Simulation summary

r2SCAN+rVV10 run on RbTcF4 (C2/c) finished: mean atomic volume = 15.3 Å3/atom
r2SCAN+rVV10 run on Ba3BN3 (P4/mmm) finished: mean atomic volume = 20.8 Å3/atom
r2SCAN+rVV10 run on TlBr (P212121) finished: mean atomic volume = 32.8 Å3/atom; vs measured: TlBr (Pm-3m): volume 31.52 Å³/atom (diffraction)
r²SCAN run on Eu2GaO4 (I4/mmm) finished: mean atomic volume = 12.7 Å3/atom